| crystal | space group | system | functional | result | experiment |
|---|---|---|---|---|---|
| rhombohedral NaCuNb$_{2}$O$_{6}$ | R3, #146 | - | MACE-MPA-0 (machine-learned potential) | polycrystalline shear modulus in the Voigt-Reuss-Hill approximation 37.83 GPa; polycrystalline Young's modulus (Hill) 103.3 GPa; C11 200.8 GPa; C12 122.5 GPa; C13 82.36 GPa; C33 181.8 GPa | - |
| α-Sc | - | under 6 GPa | r2SCAN | mean atomic volume 22.7 Å³ per atom | Sc (P63/mmc) at ambient pressure: volume 24.97 Å³/atom (diffraction) |
| cubic RbOs$_{2}$S$_{6}$ | Fd$\bar{3}$m, #227 | - | PET-OMat-S (machine-learned potential) | lowest Γ-point phonon frequency excluding acoustic modes (imaginary reported as negative) -125.7 cm-1 | - |
| InGa2AlAs4 | Pm | - | PBEsol | mean atomic volume 24.0 Å³ per atom | - |